Simulation summary

G0W0 with the Bethe-Salpeter equation (from r²SCAN) predicts that BaY2O4 (Pnma) has a computed optical gap E_opt from G_0W_0 plus the Bethe-Salpeter equation of 5.05 eV, a lowest direct excitonic transition energy from G₀W₀ and the Bethe–Salpeter equation of 5.05 eV and a computed exciton binding energy included in the optical gap of 0.43 eV.
G0W0 with the Bethe-Salpeter equation (from r²SCAN) gives perovskite zinc metagermanate (Pnma) a computed optical gap E_opt from G_0W_0 plus the Bethe-Salpeter equation of 4.26 eV, a lowest direct excitonic transition energy from G₀W₀ and the Bethe–Salpeter equation of 4.26 eV and a computed exciton binding energy included in the optical gap of 0.19 eV.
G0W0 with the Bethe-Salpeter equation (from r²SCAN) predicts that InNbO4 (P2/c) (remark: estimated for the indirect exciton, with the direct one at 4.53 eV) has a computed optical gap E_opt from G_0W_0 plus the Bethe-Salpeter equation of 4.41 eV.
G0W0 with the Bethe-Salpeter equation (from r²SCAN) gives In10S14Sn (Pm) (remark: estimated for the indirect exciton, with the direct one at 1.87 eV) a computed optical gap E_opt from G_0W_0 plus the Bethe-Salpeter equation of 1.65 eV.
G0W0 with the Bethe-Salpeter equation (from r²SCAN) predicts that AcSBr (P21/c) (remark: estimated for the indirect exciton, with the direct one at 4.46 eV) has a computed optical gap E_opt from G_0W_0 plus the Bethe-Salpeter equation of 4.34 eV.
G0W0 with the Bethe-Salpeter equation (from r²SCAN) gives ErNa3O8V2 (P2_1/c) (remark: 4f levels left out) a computed optical gap E_opt from G_0W_0 plus the Bethe-Salpeter equation of 3.97 eV, a lowest direct excitonic transition energy from G₀W₀ and the Bethe–Salpeter equation of 4.02 eV and a computed exciton binding energy included in the optical gap of 2.35 eV.
G0W0 with the Bethe-Salpeter equation (from r²SCAN) gives Mg3TeO6 (magnesium orthotellurate) (R3) (remark: estimated for the indirect exciton, with the direct one at 5.51 eV) a computed optical gap E_opt from G_0W_0 plus the Bethe-Salpeter equation of 5.37 eV.
G0W0 with the Bethe-Salpeter equation (from r²SCAN) gives Mg6TiO8 (Fm-3m) a computed optical gap E_opt from G_0W_0 plus the Bethe-Salpeter equation of 4.74 eV, a lowest direct excitonic transition energy from G₀W₀ and the Bethe–Salpeter equation of 4.77 eV and a computed exciton binding energy included in the optical gap of 1.96 eV.
G0W0 with the Wannier-Mott model (from r²SCAN) gives 3C-SiC (F-43m) (remark: estimated for the indirect exciton, with the direct one at 5.95 eV, and with the binding by the Wannier-Mott model) a computed optical gap E_opt from G_0W_0 plus the Bethe-Salpeter equation of 2.50 eV. In the lab, SiC (F-43m) shows a band gap of 2.42 eV (3C, indirect, cryogenic temperature).
G0W0 with the Bethe-Salpeter equation (from r²SCAN) gives InNaO6Si2 pyroxene (remark: estimated for the indirect exciton, with the direct one at 6.46 eV) a computed optical gap E_opt from G_0W_0 plus the Bethe-Salpeter equation of 6.32 eV.
G0W0 with the Bethe-Salpeter equation (from r²SCAN) gives Ca2O8Sn3 (C2/m) (remark: estimated for the indirect exciton, with the direct one at 4.85 eV) a computed optical gap E_opt from G_0W_0 plus the Bethe-Salpeter equation of 4.55 eV.
G0W0 with the Wannier-Mott model (from r²SCAN) predicts that AgInMg2Se4 (Pmn2_1) (remark: with the binding by the Wannier-Mott model) has a computed optical gap E_opt from G_0W_0 plus the Bethe-Salpeter equation of 2.59 eV and a lowest direct excitonic transition energy from G₀W₀ and the Bethe–Salpeter equation of 2.59 eV.
G0W0 with the Bethe-Salpeter equation (from r²SCAN) predicts that CdCN2 (cadmium cyanamide) (R-3m) has a computed optical gap E_opt from G_0W_0 plus the Bethe-Salpeter equation of 3.77 eV, a lowest direct excitonic transition energy from G₀W₀ and the Bethe–Salpeter equation of 3.79 eV and a computed exciton binding energy included in the optical gap of 0.37 eV.
G0W0 with the Bethe-Salpeter equation (from r²SCAN) predicts that scheelite-type hafnium germanate (remark: estimated for the indirect exciton, with the direct one at 6.42 eV) has a computed optical gap E_opt from G_0W_0 plus the Bethe-Salpeter equation of 6.31 eV.
G0W0 with the Wannier-Mott model (from r²SCAN) gives InS3Sc (I4_1/amd) (remark: with the binding by the Wannier-Mott model) a computed optical gap E_opt from G_0W_0 plus the Bethe-Salpeter equation of 2.71 eV and a lowest direct excitonic transition energy from G₀W₀ and the Bethe–Salpeter equation of 2.73 eV.
G0W0 with the Bethe-Salpeter equation (from r²SCAN) predicts that Mg2ZnO3 (P-3m1) (remark: estimated for the indirect exciton, with the direct one at 5.65 eV) has a computed optical gap E_opt from G_0W_0 plus the Bethe-Salpeter equation of 5.53 eV.
G0W0 with the Wannier-Mott model (from r²SCAN) predicts that ordered Sn0.5Ge0.5O2 (Cmmm) (remark: with the binding by the Wannier-Mott model) has a computed optical gap E_opt from G_0W_0 plus the Bethe-Salpeter equation of 3.35 eV and a lowest direct excitonic transition energy from G₀W₀ and the Bethe–Salpeter equation of 3.35 eV.
G0W0 with the Bethe-Salpeter equation (from r²SCAN) predicts that Ba(C2H2O4)(C2O4)·2H2O (C2/c) has a computed optical gap E_opt from G_0W_0 plus the Bethe-Salpeter equation of 4.04 eV, a lowest direct excitonic transition energy from G₀W₀ and the Bethe–Salpeter equation of 4.08 eV and a computed exciton binding energy included in the optical gap of 3.11 eV.
G0W0 with the Bethe-Salpeter equation (from r²SCAN) predicts that Mg3ZnO4 (Cm) has a computed optical gap E_opt from G_0W_0 plus the Bethe-Salpeter equation of 4.91 eV, a lowest direct excitonic transition energy from G₀W₀ and the Bethe–Salpeter equation of 4.91 eV and a computed exciton binding energy included in the optical gap of 0.47 eV.
G0W0 with the Bethe-Salpeter equation (from r²SCAN) gives CdGe2O5 (P-1) (remark: estimated for the indirect exciton, with the direct one at 4.10 eV) a computed optical gap E_opt from G_0W_0 plus the Bethe-Salpeter equation of 3.92 eV.
G0W0 with the Bethe-Salpeter equation (from r²SCAN) predicts that ZrMo2O8 (C2/c) (remark: estimated for the indirect exciton, with the direct one at 3.96 eV) has a computed optical gap E_opt from G_0W_0 plus the Bethe-Salpeter equation of 3.84 eV.
G0W0 with the Wannier-Mott model (from r²SCAN) gives beta-N2SZr2 (remark: estimated for the indirect exciton, with the direct one at 2.55 eV, and with the binding by the Wannier-Mott model) a computed optical gap E_opt from G_0W_0 plus the Bethe-Salpeter equation of 1.45 eV. As measured, N2SZr2 (P63/mmc) has an optical gap of 2.9 eV (film, nanostructure, 99 nm, ellipsometry).
G0W0 with the Bethe-Salpeter equation (from r²SCAN) gives orthorhombic calcium zirconate a computed optical gap E_opt from G_0W_0 plus the Bethe-Salpeter equation of 5.76 eV, a lowest direct excitonic transition energy from G₀W₀ and the Bethe–Salpeter equation of 5.76 eV and a computed exciton binding energy included in the optical gap of 0.51 eV.
G0W0 with the Bethe-Salpeter equation (from r²SCAN) predicts that Zr3GeO8 (I-42m) (remark: estimated for the indirect exciton, with the direct one at 5.69 eV) has a computed optical gap E_opt from G_0W_0 plus the Bethe-Salpeter equation of 5.47 eV.